Calculated properties

1. (010)-oriented AlCuPt surface (Ima2), film thickness 6.5 Å: RPBE work function 4.37 eV
2. MoNbSe4 (Pmma), sheet, 1-layer-thick film: PBE+rVV10L work function 5.50 eV
3. (100)-oriented NiFe2 surface (C2/m), film thickness 6.1 Å: GGA-PBEsol work function 5.02 eV
4. (010)-oriented ordered Hf0.5Zr0.5N surface (C2/m), film thickness 4.8 Å: r²SCAN work function 3.81 eV
5. (110)-oriented rocksalt ScS surface (Fm-3m), film thickness 5.5 Å: GGA-PBEsol work function 2.93 eV
6. (110)-oriented Ru2NbTi surface (P4/mmm), film thickness 4.3 Å: GGA-PBE work function 4.41 eV
7. SiGeS2Se2, Sb substituting for Ge in a sheet, 16.7% Sb: GGA-PBEsol (remark: doubtful: the k-mesh, or the interpolation on it, may be too coarse) work function 5.50 eV
8. Hf3Ge2 (P4/mbm), (100) surface, 3.5 Å film: GGA-PBE work function 4.01 eV
9. (110)-oriented AuScGe surface (F-43m), film thickness 6.7 Å: optB88-vdW work function 4.32 eV
10. B2NP (R3m), (11-20) surface, 4.4 Å film: optB88-vdW work function 5.68 eV
11. Al2CuMg, (001) film, thickness: approx. 7 Å: GGA-PBE work function 3.90 eV
12. MnPtSb (F-43m), (110) surface, 11.0 Å film: GGA-PBE work function 4.55 eV
13. WMoS2Te2 (Cm), sheet, 2 layers: r2SCAN+rVV10 (remark: doubtful) work function 3.32 eV
14. TaTi2Se6 (C2/m), sheet, 1 layer: r2SCAN+SOC work function 5.12 eV
15. (100)-oriented GaRu3 surface (I4/mmm), film thickness 3.7 Å: DFT-LDA work function 4.97 eV
16. (001)-oriented C49-TiSi2 surface, film thickness 8.9 Å: optB88-vdW work function 4.70 eV; vs experiment: TiSi2 (Fddd): work function 4 eV (approximate mid-value of reported values)
17. (11-20)-oriented NiCoGeSi3 surface (R3m), film thickness 7.7 Å: GGA-PBEsol work function 4.96 eV
18. (10-10)-oriented Sn4Cu3Au surface (P-3m1), film thickness 10.8 Å: GGA-PBEsol work function 4.39 eV
19. PtNi2Cu2Al5 (P3m1), (11-20) surface, 6.0 Å film: DFT-LDA work function 4.81 eV
20. hcp Pb (P63/mmc), (0001) surface, 8.8 Å film: GGA-PBE work function 3.94 eV; vs experiment: Pb (Fm-3m): work function 4.18 eV
21. (110)-oriented Heusler Co2MnGe surface, film thickness 6.0 Å: GGA-PBE work function 4.63 eV
22. (100)-oriented alpha-TiO surface, film thickness 16.7 Å: r²SCAN work function 3.24 eV; vs experiment: TiO (phase not stated): work function 4.7 eV (photoemission spectroscopy)
23. rock-salt InP (Fm-3m), (110) surface, 3.9 Å film: rev-vdW-DF2 work function 4.84 eV; vs experiment: InP (F-43m): work function 4.65 eV ((110) face)
24. (11-20)-oriented theta-TaN surface, film thickness 4.4 Å: WC work function 3.80 eV; vs experiment: TaN (phase not stated): work function 4.3 eV (film, approximate, gate metal)